First-principles data

Formula; Space group; experiment; Method; Remark; Result
BiITe on BiOBr; -; -; r2SCAN+rVV10; -; "binding energy 10.8 meV/Å²; spacing 3.58 Å; interface dipole 0.0365 eV"
YAg(100) (Pm-3m) deposited on In4Se3(100) (Pnnm); -; -; r2SCAN+rVV10; this method failed a lab check: work of separation; work of separation 2.73 J/m²
VN(100) (Fm-3m) deposited on InGaP2(001) (P-4m2) [zincblende (100)]; -; -; r2SCAN+rVV10; -; "shortest distance across 2.01 Å; interface dipole -0.670 eV"
Ag(111) on NaCl(001) (rock salt structure); -; Ag on NaCl: Schottky barrier for electrons = 4.3 eV (single crystal, evaporated Ag contact, photoelectric threshold and Fowler analysis, internal photoemission); r2SCAN+rVV10 with HSE06 band edges; -; electron barrier 2.85 eV
CaZn2As2; P-3m1; volume = 21.03 Å³/atom (diffraction); DFT (r2SCAN); -; volume 20.8 Å³/atom
ScAlN2(010) (Pmc21) [wurtzite (10-10)]/In4Se3(010) (Pnnm), lattice match 2; -; -; r2SCAN+rVV10 with HSE06 band edges; -; "valence offset (film less substrate) -1.34 eV; conduction offset (film less substrate) 2.25 eV"
SrGa2As2O7; R32; -; DFT (r2SCAN); -; net moment 0.00 μB/atom
Li(110) (Im-3m) deposited on Zr3AlN(010) (Cmcm); -; -; r2SCAN+rVV10; -; "work of separation 2.16 J/m²; shortest distance across 2.61 Å; contact potential -0.815 eV"
Fe(110) (Im-3m) deposited on BaNb4O6(001) (P4/mmm), lattice match 2; -; -; r2SCAN+rVV10; -; "work of separation 2.09 J/m²; shortest distance across 2.08 Å; contact potential 1.83 eV"
ScSb(100) (Fm-3m) deposited on Na2PtO2(010) (Immm); -; -; r2SCAN+rVV10 with HSE06 band edges; this method failed a lab check: a barrier's change between two metals on one substrate; "electron barrier 1.36 eV; hole barrier 1.82 eV"
Ge/ZnSe0.625S0.375, (110) orientation, at the in-plane lattice constant of GaAs; -; -; HSE06+SOC; -; "hole barrier from the first layer into the second 1.69 eV; calculated first layer's gap 0.711 eV; calculated second layer's gap 2.41 eV"
ZrMo2O8(001) (C2/c)/AlP(110) (F-43m); -; -; r2SCAN+rVV10 with HSE06 band edges; -; "valence offset (film less substrate) -2.52 eV; conduction offset (film less substrate) -0.451 eV"
CaB2O4(001) (Pbcn)/Pb2ZrTiO6(110) (I4mm) [perovskite (100)]; -; -; r2SCAN+rVV10 with HSE06 band edges; -; valence offset (film less substrate) -1.26 eV
ZrRu(111) (Pm-3m) deposited on FePt(101) (P4/mmm); -; -; r2SCAN+rVV10; -; "work of separation 4.02 J/m²; shortest distance across 2.50 Å; contact potential -0.666 eV"
LaAsTe(001) (Pnma)/BaTiO3(100) (P4mm); -; -; r2SCAN+rVV10 with HSE06 band edges; -; "valence offset (film less substrate) 3.17 eV; conduction offset (film less substrate) 0.339 eV"
Al(111) (Fm-3m) deposited on HfIr3(111) (Pm-3m); -; -; r2SCAN+rVV10; -; "work of separation 4.99 J/m²; shortest distance across 2.51 Å; contact potential -0.881 eV"